Volume, by material and method

Ba3Sn5 (Cmcm): calculated: SG4 33.38 Å³/atom; GGA-PBEsol 33.58 Å³/atom; PET-MAD-S 1.6 (machine-learned potential) 35.54 Å³/atom; PBEsol+D3 33.07 Å³/atom; r²SCAN 35.59 Å³/atom | experiment: 34.51 Å³/atom (diffraction)
C2H12O4S (P21/c): calculated: r2SCAN+rVV10 8.46 Å³/atom | experiment: 9.34 Å³/atom (195 K, diffraction)
Ba3V2O3S4 (P63): calculated: r2SCAN+rVV10 21.93 Å³/atom; CHGNet 0.3.0 (machine-learned potential) 22.98 Å³/atom; r²SCAN 22.36 Å³/atom; GGA-PBEsol 21.37 Å³/atom; HSE06 22.51 Å³/atom | experiment: 22.12 Å³/atom (293 K, diffraction)
Mg(H2PO4)2·4H2O (P-1): calculated: r2SCAN+rVV10 8.52 Å³/atom | experiment: 8.97 Å³/atom (300 K, diffraction)
NaLa2RuO6 (P21/c): calculated: r²SCAN 13.32 Å³/atom; r2SCAN+rVV10 13.15 Å³/atom; GGA-PBE 13.68 Å³/atom | experiment: 13.24 Å³/atom (diffraction)
L21 Ni2CuSn: calculated: LDA 12.46 Å³/atom; HSE06 13 Å³/atom; r²SCAN 12.94 Å³/atom; GGA-PBE 13.44 Å³/atom; PET-MAD-S 1.6 (machine-learned potential) 12.95 Å³/atom | experiment: 13.05 Å³/atom (diffraction)
K3Nb3Si2O13 (P-62m): calculated: r2SCAN+rVV10 13.18 Å³/atom | experiment: 13.53 Å³/atom (diffraction)
Cs2Mg2W3O12 (P213): calculated: r2SCAN+U 17.12 Å³/atom; HSE06 17.44 Å³/atom; r²SCAN 17.1 Å³/atom; r2SCAN+rVV10 16.68 Å³/atom | experiment: 16.94 Å³/atom (296 K, diffraction)
ScNi6Ge6 (P6/mmm): calculated: r²SCAN 13.23 Å³/atom | experiment: 13.41 Å³/atom (diffraction)
C6H11NO4 (C2): calculated: r2SCAN+rVV10 8.11 Å³/atom | experiment: 8.92 Å³/atom (292 K, diffraction)
BaMo4O8(PO4)2 (I-42m): calculated: r²SCAN 13.67 Å³/atom; r2SCAN+U 13.67 Å³/atom | experiment: 13.55 Å³/atom (diffraction)
CsCdInTe3 (C2/c): calculated: GGA-PBE 42.52 Å³/atom; PBE0 41.39 Å³/atom; r²SCAN 41.39 Å³/atom; GGA-PBEsol 39.62 Å³/atom; PBE+D3 40.1 Å³/atom | experiment: 39.58 Å³/atom (293 K, diffraction)